First-principles data

[optB88-vdW] PtTe [R3̄m], +1.6% (0001) biaxial strain (remark: without LO-TO splitting): highest-frequency Γ mode without LO–TO splitting = 161 cm^-1; vs observed: PtTe (R-3m): highest zone-centre phonon 185.1 cm⁻¹ (film, Raman)
[HSE06] C54 TiGe2 [Fddd], +1% biaxial strain in the (001) plane, other dimensions held (remark: without LO-TO splitting): highest-frequency Γ mode without LO–TO splitting = 313 cm^-1
[PBEsol] LiAg₃HfSe₄ [P4̄3m] (remark: without LO-TO splitting): highest-frequency Γ mode without LO–TO splitting = 229 cm^-1
[PBEsol] Ta₂GeSi₃ [P4mm] (remark: without LO-TO splitting): highest-frequency Γ mode without LO–TO splitting = 348 cm^-1
[PBEsol] IrCu₃ [P6₃/mmc] (remark: without LO-TO splitting): highest-frequency Γ mode without LO–TO splitting = 259 cm^-1
[Stillinger-Weber (force field)] Cd3Zn3S2Se4 [P3m1], -1.6% uniaxial strain along [1-100] (remark: without LO-TO splitting): highest-frequency Γ mode without LO–TO splitting = 424 cm^-1
[PBEsol] wurtzite BeO [P6₃mc], shear strain of +6.75% between the [11̄00] and [112̄0] directions (remark: without LO-TO splitting): highest-frequency Γ mode without LO–TO splitting = 873 cm^-1; vs observed: unstrained BeO (bromellite, P63mc): highest zone-centre phonon 1097 cm⁻¹ (Raman)
[r2SCAN] MgTa₂S₆ [Imm2] (remark: without LO-TO splitting): highest-frequency Γ mode without LO–TO splitting = 474 cm^-1
[PBEsol] AgInSb₂ [Pmm2] (remark: without LO-TO splitting): highest-frequency Γ mode without LO–TO splitting = 103 cm^-1
[PET-OMAD-S (machine-learned potential)] YGa₃ [Pm3̄m] (remark: without LO-TO splitting): highest-frequency Γ mode without LO–TO splitting = 203 cm^-1
[vdW-DF-cx] MoOBr₂I₂ [C2/m] (remark: without LO-TO splitting): highest-frequency Γ mode without LO–TO splitting = 535 cm^-1
[HSE06] CsAgPo [P4/nmm], +3% (001) biaxial strain (remark: without LO-TO splitting): highest-frequency Γ mode without LO–TO splitting = 81 cm^-1
[r2SCAN] InGaAl₂P₄ [P4̄2m], +0.8% uniaxial strain parallel to [001] (remark: without LO-TO splitting): highest-frequency Γ mode without LO–TO splitting = 424 cm^-1
[HSE12s] HfZrCo₂Zn [Imm2] (remark: without LO-TO splitting): highest-frequency Γ mode without LO–TO splitting = 258 cm^-1
[PBEsol] Sn₇Ge₄Si [P3m1] (remark: without LO-TO splitting): highest-frequency Γ mode without LO–TO splitting = 311 cm^-1
[r2SCAN] In₆NP₄As [R3], +1% (0001) biaxial strain (remark: without LO-TO splitting): highest-frequency Γ mode without LO–TO splitting = 446 cm^-1
[PET-OMAD-S (machine-learned potential)] SrAgIn [Imm2] (remark: without LO-TO splitting): highest-frequency Γ mode without LO–TO splitting = 140 cm^-1
[PET-MAD-S 1.6 (machine-learned potential)] SrZn₂P₄ [I4/mmm] (remark: without LO-TO splitting): highest-frequency Γ mode without LO–TO splitting = 404 cm^-1
[AM05] AgAlS₂ [P3m1] (remark: without LO-TO splitting): highest-frequency Γ mode without LO–TO splitting = 443 cm^-1
[HSE06] MgScTi2N [P4/mmm] (remark: without LO-TO splitting): highest-frequency Γ mode without LO–TO splitting = 576 cm^-1
[HISS+SOC] LaSnN [P4/nmm] (remark: without LO-TO splitting): highest-frequency Γ mode without LO–TO splitting = 518 cm^-1
[PBEsol] Ag₂ZrTeO₆ [R3] (remark: without LO-TO splitting): highest-frequency Γ mode without LO–TO splitting = 630 cm^-1
[rVV10] CsVOBr₃Cl [P1] (remark: without LO-TO splitting): highest-frequency Γ mode without LO–TO splitting = 994 cm^-1
[PET-OMAD-S (machine-learned potential)] Zr₃Ga [Pm3̄n] (remark: without LO-TO splitting): highest-frequency Γ mode without LO–TO splitting = 205 cm^-1
[r2SCAN] GaAlP₂ [C2/m] (remark: without LO-TO splitting): highest-frequency Γ mode without LO–TO splitting = 469 cm^-1
[r2SCAN] K₂CaSnS₄ [P2/m] (remark: without LO-TO splitting): highest-frequency Γ mode without LO–TO splitting = 287 cm^-1
[SOGGA11] Mo₂CuAl [P4/mmm] (remark: without LO-TO splitting): highest-frequency Γ mode without LO–TO splitting = 302 cm^-1
[PBEsol] ZnGa2Se4 [P-42m] (remark: without LO-TO splitting): highest-frequency Γ mode without LO–TO splitting = 276 cm^-1; vs observed: ZnGa2Se4 (alloy, I-42m): highest zone-centre phonon 265.3 cm⁻¹ (Raman)
[r2SCAN] Ta2PtPd [Cmmm], +0.5% biaxial strain in the (001) plane (remark: without LO-TO splitting): highest-frequency Γ mode without LO–TO splitting = 198 cm^-1
[B3LYP+SOC] ZnAl2SiP4 [I-42m] (remark: without LO-TO splitting): highest-frequency Γ mode without LO–TO splitting = 466 cm^-1
[r2SCAN] Sr2PbS4 [P21/m] (remark: without LO-TO splitting): highest-frequency Γ mode without LO–TO splitting = 348 cm^-1
[HISS] LaAgO [P4/nmm] (remark: without LO-TO splitting): highest-frequency Γ mode without LO–TO splitting = 453 cm^-1